{"compound": "orthorhombic ordered ZrSi₀.₅Ge₀.₅", "space_group": "No. 31", "system": "(010)-oriented surface, 14.0 Å thick layer", "method": "optB88-vdW", "work function [eV]": 3.02}
{"compound": "rhombohedral TaCu", "space_group": "No. 166", "system": "(101̄0)-oriented surface, 4.8 Å thick layer", "method": "DFT-PBE", "electronic density of states near the Fermi level (within about 0.2 eV) [states/eV per atom]": 0.884}
{"compound": "Ge₃N₄", "system": "thin (0001)-oriented layer, t ≈ 8 Å, outermost N atoms replaced with As", "method": "DFT-PBEsol", "E_vac − E_VBM [eV]": 5.55}
{"compound": "rhombohedral LaCe₂Ir₉", "space_group": "No. 160", "method": "SCAN", "remark": "doubtful: it includes the strain energy of another functional's geometry", "alloy formation enthalpy from the R3̄m parent compounds LaIr₃ and CeIr₃ [meV/atom]": 8.994}
{"compound": "WHfO4", "space_group": "Pmmm", "system": "Nb substituting for Hf (site 2 of 2), 1 in 6", "method": "DFT-r2SCAN", "remark": "doubtful: the cells may differ in a second way, such as a distortion that only some of them made, so their differences needn't come from the stated change", "unit-cell edge length a [Å]": 3.024, "unit-cell parameter b [Å]": 6.857, "cell parameter along the c axis [Å]": 6.865, "mean dopant–neighbour distance over the 6 closest atoms [Å]": 1.982, "volume change per atom [%]": -0.327}
{"compound": "orthorhombic ordered In₀.₅Ga₀.₅N", "space_group": "No. 26", "method": "DFT-PBE", "mean atomic volume [Å3/atom]": 13.9}
{"compound": "monoclinic CSi₇", "space_group": "No. 8", "system": "(010)-oriented surface, 9.1 Å thick layer", "method": "DFT-PBEsol", "avg. NN distance r_NN [Å]": 2.100, "separation of the film's two opposite outermost atomic planes [Å]": 8.278, "minimum distance between any two atoms [Å]": 1.800}
{"compound": "tetragonal LaRu₂Al₂B", "space_group": "No. 123", "system": "Pt dopant on a Ru site, 1 in every 8 substituted", "method": "DFT-PBE", "remark": "doubtful: it includes the strain energy of another functional's geometry", "substitution energy E_sub [eV]": -0.24}
{"compound": "CsRbSnI6", "space_group": "F-43m", "method": "DFT (LDA)", "mean atomic volume [Å3/atom]": 38.4}
{"compound": "orthorhombic ordered W₀.₅Mo₀.₅O₂", "space_group": "No. 65", "system": "(100)-oriented surface, 3.5 Å thick layer", "method": "PW91", "computed E_g [eV]": 0.00}
{"compound": "rhombohedral ZnS", "space_group": "No. 160", "system": "(112̄0)-oriented surface, 7.7 Å thick layer", "experiment": "ZnS (cubic, F-43m): electron affinity = 3.9 eV (298 K)", "method": "DFT-PBE", "E_vac − E_CBM [eV]": 3.64}
{"compound": "cubic ordered Ta₀.₂₅Nb₀.₇₅", "space_group": "No. 225", "method": "PET-MAD-S 1.6 (machine-learned potential)", "K_0 [GPa]": 112}
{"compound": "orthorhombic TiMoSi₂", "space_group": "No. 31", "system": "(100)-oriented surface, 3.9 Å thick layer", "method": "DFT-PBE", "remark": "doubtful: it includes the strain energy of another functional's geometry", "surface formation energy [J/m2]": 1.94}
{"compound": "trigonal Al₂NP", "space_group": "No. 156", "system": "(112̄0)-oriented surface, 7.0 Å thick layer", "method": "revPBE+D3(BJ)", "remark": "doubtful: it includes the strain energy of another functional's geometry", "surface formation energy [J/m2]": 0.90}
{"compound": "ZnO", "system": "(101̄0)-oriented surface, 5.7 Å thick layer", "experiment": "electron affinity = 4.6 eV (single crystal, (10-10) face, sputtered and annealed, extrapolated to time zero after annealing, ARUPS)", "method": "PBE+D3", "E_vac − E_CBM [eV]": 4.53}
{"compound": "TlI", "space_group": "Cmcm", "system": "sheet, 1 layer", "experiment": "TlI (Cmcm): electron affinity = 3 eV", "method": "HSE06@PBE", "E_vac − E_CBM [eV]": 2.29}
{"compound": "monoclinic HfSnS₂Se₂", "space_group": "No. 10", "system": "2D slab, number of layers: 1", "method": "r²SCAN+rVV10", "remark": "doubtful: it includes the strain energy of another functional's geometry", "formation energy per atom [eV per atom]": -0.97}
{"compound": "4H-GaSe", "system": "2D slab, number of layers: 1", "experiment": "GaSe (P-6m2): ionisation energy = 5.4 eV (ultraviolet photoemission in ultrahigh vacuum)", "method": "HSE06@PBE", "E_vac − E_VBM [eV]": 6.23}
{"compound": "trigonal ordered Sn₀.₂₅Si₀.₂₅Ge₀.₅", "space_group": "No. 156", "system": "(112̄0)-oriented surface, 4.1 Å thick hydrogen-passivated film", "method": "WC", "E_vac − E_CBM [eV]": 2.72}
{"compound": "trigonal TiPtSe₄", "space_group": "No. 164", "system": "neutral vacant Se site (site 1 of 4), 36-atom supercell", "method": "PBE+D3(BJ)", "electronic density of states near the Fermi level (within about 0.4 eV) [states/eV per atom]": 0.384}
{"compound": "Si3GeC2", "space_group": "Cm", "method": "DFT-PBEsol", "remark": "doubtful", "electronic density of states near the Fermi level (within about 0.4 eV) [states/eV per atom]": 0.160}
{"compound": "rhombohedral ordered In₀.₆Al₀.₄P₀.₆As₀.₄", "space_group": "No. 160", "system": "(112̄0)-oriented surface, 4.1 Å thick layer", "method": "WC", "remark": "doubtful: it includes the strain energy of another functional's geometry", "surface formation energy [J/m2]": 0.59}
{"compound": "trigonal KNaPb₇", "space_group": "No. 156", "method": "PET-OMAD-S (machine-learned potential)", "remark": "doubtful: it relaxed to a cell whose proportions differ from the given one's by over 8%", "mean atomic volume [Å3/atom]": 34.0}
{"compound": "Cu3Sn", "space_group": "P63/mmc", "system": "(0001) surface, 6.4 Å film", "method": "MACE-MPA-0 (machine-learned potential)", "surface formation energy [J/m2]": 0.82}